Calculated properties

## tetragonal AgCd2GaTe4 [#121]
r2SCAN+rVV10 results
lattice thermal conductivity along the most conductive direction at 300 K (BTE, r2SCAN): 2.10 W/mK

## monoclinic Sc3InS6 [#15], temperature: 600, bands: hse06, carriers: holes, doping: 19
phonons at Γ and the response to a field (r2SCAN+rVV10) results
low-frequency dielectric constant used as input to AMSET: 19.7
effective polar optical phonon energy: 41 meV

## MgHgTe2 [I-42d], temperature: 300, mass of: Hg, mass: 65.4
Boltzmann equation in r2SCAN, with Hg's mass set to 65.4 results
coherence fraction κ_C/(κ_P + κ_C) at 300 K from r2SCAN BTE calculations with one element's mass modified: 5.19 %
Γ_4ph/Γ_total of heat-carrying phonons at 300 K (r2SCAN, BTE, mass of one element changed): 35.7 %
phonon mean free path at 50% cumulative lattice thermal conductivity at 300 K (BTE, r2SCAN, one element's mass changed): 73.2 nm
a-axis lattice thermal conductivity κ_lat at 300 K with mass substitution on one element (r2SCAN, phonon BTE): 1.83 W/mK
κ_l,b (300 K, BTE, r2SCAN, mass substitution on one element): 1.83 W/mK
κ_ph ∥ c (300 K, phonon BTE, DFT-r2SCAN, modified mass for one element): 1.75 W/mK

## tetragonal KPt4Ge2 [#136]
r²SCAN results
G: 54 GPa
Young's modulus: 145 GPa

## orthorhombic CdIn2GeN4 [#31], temperature: 300
r²SCAN results
lattice thermal conductivity along the most conductive direction at 300 K (BTE, r2SCAN): 31.96 W/mK
Tr(κ_L)/3 of the isotopically pure material at 300 K (BTE, r2SCAN functional): 31.51 W/mK
four-phonon scattering fraction for heat-carrying modes at 300 K from the Boltzmann transport equation with r2SCAN: 4.9 %
phonon MFP at 50% of cumulative κ_L at 300 K from the Boltzmann transport equation with r2SCAN: 288.6 nm
κ_lat along the a axis at 300 K from the phonon Boltzmann equation in r2SCAN: 31.02 W/mK
κ_lat,b (300 K, BTE, r2SCAN): 27.93 W/mK

## HfTe3 [P21/m]
r2SCAN+rVV10 results
bulk modulus B: 36 GPa
measured: bulk modulus = 45.3 GPa (295 K, high-pressure synchrotron powder diffraction)

## Dy3GaO6 [Cmc21]
r²SCAN results
κ_lat along the a axis at 300 K from the phonon Boltzmann equation in r2SCAN: 5.64 W/mK
κ_lat,b (300 K, BTE, r2SCAN): 4.88 W/mK
lattice thermal conductivity along [001] at 300 K obtained by solving the BTE with r2SCAN force constants: 7.28 W/mK
phonon MFP at 50% of cumulative κ_L at 300 K from the Boltzmann transport equation with r2SCAN: 69.8 nm
Tr(κ_L)/3 of the isotopically pure material at 300 K (BTE, r2SCAN functional): 5.95 W/mK
four-phonon scattering fraction for heat-carrying modes at 300 K from the Boltzmann transport equation with r2SCAN: 5.1 %

## sphalerite-type CdTe, temperature: 300
Boltzmann equation in the hybrid HSE06 results
mean phonon thermal conductivity at 300 K from Boltzmann transport with the HSE06 hybrid functional: 6.83 W/mK
lowest principal lattice thermal conductivity κ_lat at T = 300 K with the HSE06 hybrid functional: 6.83 W/mK
lattice thermal conductivity anisotropy ratio κ_max/κ_min at 300 K (BTE, HSE06): 1.00
mean ratio of phonon linewidth to phonon frequency at 300 K from the Boltzmann equation with HSE06 force constants: 2.19 %
measured: thermal conductivity = 7.5 W/(m K) (300 K)

## tetragonal Ca2LaN [#139]
r²SCAN results
V/N: 27.8 Å³ per atom

## Sb3AsTe2 [C2/c]
r2SCAN+rVV10 results
mass density: 6.74 g cm⁻³
energy above the convex hull of competing phases: 126 meV atom⁻¹
cohesive energy per atom: 2.69 eV atom⁻¹
density of states at the Fermi energy: 0.55 per eV per atom

## tetragonal BaCuSeF (100) [#129]
r²SCAN results
specific surface energy: 0.51 J m⁻²

## tetragonal ScHfSb [#129]
r²SCAN results
mass density: 8.36 g cm⁻³
energy above the convex hull of competing phases: 20 meV atom⁻¹
density of states at the Fermi energy: 0.82 per eV per atom

## RbLaSi(CN2)4 [I-4], (001) surface
r2SCAN+rVV10 results
specific surface energy: 0.41 J m⁻²

## triclinic BiNiO(AsO4) [#2], (1-11) face
r2SCAN+U results
specific surface energy: 0.67 J m⁻²

## Zn4Si2O7(OH)2·H2O [Imm2]
r2SCAN+rVV10 results
V/N: 11.4 Å³ per atom
measured: volume = 11.46 Å³/atom (70 K, diffraction)

## Ba5NbN5 [Pbcm]
r²SCAN results
enthalpy of formation: -0.99 eV atom⁻¹

## Nd2GeO5 [P21/c], temperature: 300
HSE results
lattice thermal conductivity along the c axis at 300 K (BTE, HSE06): 1.95 W/mK

## BaLa2PdO5 [P4/mbm]
r²SCAN results
enthalpy of formation: -2.91 eV atom⁻¹

## monoclinic IrBi2 [#14]
r²SCAN results
V/N: 25.1 Å³ per atom

## orthorhombic AuSbSe [#29]
AMSET without the carriers' screening of phonons (r2SCAN's bands fitted to HSE06's, with spin-orbit coupling) results
electron mobility at 600 K (AMSET): 261 cm2/V·s
AMSET power factor at 600 K and optimal electron doping: 36.0 μW/(cm K²)
AMSET-predicted Seebeck coefficient α at 600 K for 10¹⁹ cm⁻³ electron doping: -295 uV/K
zT_max (n-type, 600 K, assumed κ_lat): 1.25
electron mobility μ_e at 600 K along the second-highest-mobility axis (AMSET): 214 cm2/V·s
1/τ_POP (electrons, pure crystal, 600 K): 20.5 per ps

## hexagonal HfMoC2 (10-10) [#194]
r²SCAN results
work function Φ: 3.65 eV

## ScTa3N4 [Pm-3m]
r²SCAN results
bulk modulus B: 322 GPa

## hexagonal ErCl3 (10-10) [#194]
r2SCAN+rVV10 results
specific surface energy: 0.06 J m⁻²

## tetragonal Ni6SbTe2 (001) [#119], non-spin-polarized
r2SCAN+rVV10 results
specific surface energy: 0.29 J m⁻²